Y3CoZn2 (P4/mmm) was studied in GGA-PBEsol, where its mean atomic volume equals 20 A^3/atom. Within r²SCAN, La$_2$MnCo$_3$As$_4$ (lanthanum manganese cobalt arsenide) (P$\bar{4}$m2) is found to have a mean atomic volume of 17 A^3/atom. Within r²SCAN, Ru4Cu3Ag2 (Imm2) (at 6 GPa) is found to have a mean atomic volume of 13 A^3/atom. Within PET-MAD-S 1.6 (machine-learned potential), Nb2ZrTaW4Si4 (Amm2) is found to have a mean atomic volume of 15 A^3/atom. Within GGA-PBEsol, TiCu3 (Pmmn) is found to have a mean atomic volume of 12 A^3/atom. In experiments on VRu (Pm-3m), the volume is 13.50 Å³/atom (diffraction). CsCl-type VRu was studied in AM05, where its mean atomic volume equals 13 A^3/atom. Hf3Ni3Ge2Si (P-62m) (+2.4% biaxial strain in the (10-10) plane) was studied in GGA-PBEsol, where its mean atomic volume equals 15 A^3/atom. When CaAuIn (Pnma) at ambient pressure is measured, the volume is 23.72 Å³/atom (diffraction). intermetallic CaAuIn (Pnma) (external pressure of 3 GPa) was studied in r²SCAN, where its mean atomic volume equals 23 A^3/atom. CaPb2Te2Se (Immm) was studied in PET-OMat-S (machine-learned potential), where its mean atomic volume equals 33 A^3/atom. intermetallic NbFe$_2$Au$_8$ (C2/m) was studied in r²SCAN, where its mean atomic volume equals 17 A^3/atom. Experimentally, BeO (P63mc) has a volume of 6.90 Å³/atom (diffraction). alpha-BeO was studied in GGA-PBEsol, where its mean atomic volume equals 7 A^3/atom. When MnB (Pnma) is measured, the volume is 8.58 Å³/atom (diffraction). Within GGA-PBEsol, beta-MnB (90° spin-spiral state) is found to have a mean atomic volume of 8 A^3/atom. intermetallic Ta$_2$NbW$_5$ (Fmm2) was studied in GGA-PBEsol, where its mean atomic volume equals 16 A^3/atom. In experiments on PbSe (Fm-3m), the volume is 28.67 Å³/atom (298 K, diffraction). PbSe (Pm-3m) was studied in LDA, where its mean atomic volume equals 25 A^3/atom. In experiments on Sn2S3 (Pnma), the volume is 23.34 Å³/atom (diffraction). Within rev-vdW-DF2, Sn$_2$S$_3$ (tin sulfide) (R$\bar{3}$) is found to have a mean atomic volume of 25 A^3/atom. Cs2SnCl4I2 (I4/mmm) was studied in BLYP, where its mean atomic volume equals 43 A^3/atom. Measurements on unstrained Ba2ZnBi2 (Ibam) find a volume of 36.96 Å³/atom (200 K, diffraction). intermetallic Ba$_2$ZnBi$_2$ (Ibam) (uniaxial [010] strain of +2.4%) was studied in GGA-PBEsol, where its mean atomic volume equals 37 A^3/atom. intermetallic MgPtNiIn (F$\bar{4}$3m) was studied in GGA-PBEsol, where its mean atomic volume equals 15 A^3/atom. Within r²SCAN, intermetallic VPtGa (P6$_3$/mmc) (remark: not the ground state; doubtful) is found to have a mean atomic volume of 14 A^3/atom. Be$_2$Zn$_3$S$_5$ (beryllium zinc sulfide) (R3m) (uniaxial [0001] strain of +2.4%) was studied in r²SCAN, where its mean atomic volume equals 18 A^3/atom. intermetallic HfSc$_2$Pt$_2$Ag$_3$ (Amm2) (external pressure of 20 GPa) was studied in r²SCAN, where its mean atomic volume equals 17 A^3/atom. Within r²SCAN, intermetallic IrRh$_5$Al$_8$ (P2/m) ((001) in-plane biaxial strain of +0.75%) is found to have a mean atomic volume of 15 A^3/atom. V4WC4P (R-3m) was studied in r²SCAN+rVV10, where its mean atomic volume equals 10 A^3/atom. Within HSE06, ordered Mg$_{0.5}$Zn$_{0.5}$SnTe$_2$ (P2/m) is found to have a mean atomic volume of 28 A^3/atom. Within r²SCAN+rVV10, Re$_2$MoTe$_6$ (rhenium molybdenum telluride) (C2/m) is found to have a mean atomic volume of 25 A^3/atom. intermetallic CoPtPdNi$_5$ (P4/mmm) was studied in PET-OMat-S (machine-learned potential), where its mean atomic volume equals 12 A^3/atom. Within vdW-DF2, intermetallic Hf$_3$Mn$_2$Ag (P4/mmm) is found to have a mean atomic volume of 18 A^3/atom. Experiment gives Ru2Si3 (P-4c2) a volume of 13.47 Å³/atom (diffraction). Within r²SCAN, Ru$_2$Si$_3$ (ruthenium silicide) (P$\bar{3}$m1) is found to have a mean atomic volume of 14 A^3/atom. Within PET-OMat-S (machine-learned potential), Ca$_2$RhZnO$_6$ (calcium rhodium zinc oxide) (C2/m) is found to have a mean atomic volume of 12 A^3/atom. Within optPBE-vdW, PbAs (lead arsenide) (P6$_3$/mmc) is found to have a mean atomic volume of 28 A^3/atom. Within GGA-PBEsol, Co3Sn4 (C2/m) (spins alternating (010) planes) is found to have a mean atomic volume of 17 A^3/atom. HfSbTe$_4$ (C2) was studied in rev-vdW-DF2, where its mean atomic volume equals 32 A^3/atom.